DFT results

vdW-DF-C09 predicts that SrMnF6 (R-3m) has a net magnetic moment of 0.38 μB/atom. hybrid DFT (HSE06) gives platinum(II) sulfide (#131) (biaxially strained by -1.6% in the (110) plane) a lowest optical phonon at the zone centre (negative if imaginary) of 112.5 cm⁻¹. hybrid DFT (HSE06) predicts that MgCaRb$_2$F$_6$ (#225) (P = 1.5 GPa) has a lowest optical phonon at the zone centre (negative if imaginary) of 79.97 cm⁻¹. hybrid DFT (HSE06) gives GaSc$_2$N$_3$ (#139) (biaxially strained by -1% in the (001) plane) a volume of 10.6 Å³/atom. SCAN+rVV10 predicts that ZnBe$_3$SeTe$_3$ (#160) (remark: doubtful: it includes the strain energy of another functional's geometry) has a formation energy of -0.49 eV/atom. DFT (r2SCAN) predicts that NbIrSn (F-43m) has a lattice constant a of 6.205 Å, a density of 11.23 g/cm³ and a mean distance to the nearest neighbour of 2.687 Å. Measurements on it find a = 6.178 Å. DFT (r2SCAN) gives ZnMg$_5$S$_2$Te$_4$ (#8) a mean electron effective mass of 0.23 m_e. DFT (r2SCAN) predicts that PbSn$_3$Cl$_8$ (#8) has a density of 3.898 g/cm³, a mean distance to the nearest neighbour of 2.673 Å, a lattice constant a of 11.36 Å, a lattice constant b of 8.518 Å, a lattice constant c of 7.980 Å and a β of the conventional cell of 110.9 °. DFT (LDA) predicts that AgCu (#59) (in the unit cell of AuAg) has a calculated band gap of 0.00 eV. DFT (r2SCAN) gives TiW$_2$Si$_2$C$_5$ (#160) (uniaxial strain ∥ [0001]: +2%) a mean transverse strain of -0.478 %. HISS predicts that Ta2NbSn2 (P4/mbm) has a density of states within about 0.2 eV of the Fermi level of 0.451 states/eV per atom. DFT (r2SCAN) predicts that GaAgZn$_2$ (#123) has a density of states within about 0.2 eV of the Fermi level of 0.289 states/eV per atom, a Drude plasma energy (mean over directions) of 9.843 eV, a Drude plasma energy (in the basal plane) of 10.17 eV, a Drude plasma energy (along c) of 9.151 eV, a resistivity times mean free path, ρλ (mean over directions) of 7.492 10⁻¹⁶ Ω m² and a resistivity times mean free path, ρλ (in the basal plane) of 6.915 10⁻¹⁶ Ω m². r²SCAN+SOC predicts that In$_4$NP$_2$Sb (#156) has a formation energy of -0.06 eV/atom. DFT-PBEsol predicts that FrAuS (Cmcm) has a volume of 37.9 Å³/atom. DFT-PBEsol gives SnCrO$_2$ (#194) (biaxially strained by +1.5% in the (11$\bar{2}$0) plane) a lowest optical phonon at the zone centre (negative if imaginary) of 38.99 cm⁻¹. r²SCAN+SOC predicts that Al2Ga2N3As (Cm) has a volume of 13.3 Å³/atom. evGW@r²SCAN gives sulfur trioxide (#14) a calculated smallest direct gap of 10.39 eV. vdW-DF-cx predicts that InBiO4 (Cmcm) has a formation energy of -1.03 eV/atom. PET-OMAD-S (machine-learned potential) predicts that SnSi$_3$ (#156) has a volume of 23.3 Å³/atom. vdW-DF3-opt1 gives Zn3Al (P-1) a density of states within about 0.4 eV of the Fermi level of 0.285 states/eV per atom. PET-MAD-S 1.6 (machine-learned potential) predicts that HfNb2VC4 (P4/mmm) has a volume of 11.0 Å³/atom. PET-OMat-S (machine-learned potential) gives Al$_6$NiRu$_5$ (#123) a bulk modulus of 186 GPa. PET-MAD-S 1.6 (machine-learned potential) gives Al$_3$In$_3$As$_2$Sb$_4$ (#156) an elastic constant C44 of 22.18 GPa, a Poisson's ratio (Hill average) of 0.290, a Vickers hardness (empirical estimate) of 3.737 GPa, a longitudinal speed of sound in a polycrystal of 4.127 km/s, a transverse speed of sound in a polycrystal of 2.244 km/s and an elastic Debye temperature of 240.1 K. MACE-MPA-0 (machine-learned potential) gives ZnAg$_2$GeTe$_4$ (#82) (applied [100]–[001] shear of +3.6%) (remark: without LO-TO splitting) a highest zone-center phonon frequency of 185 cm-1.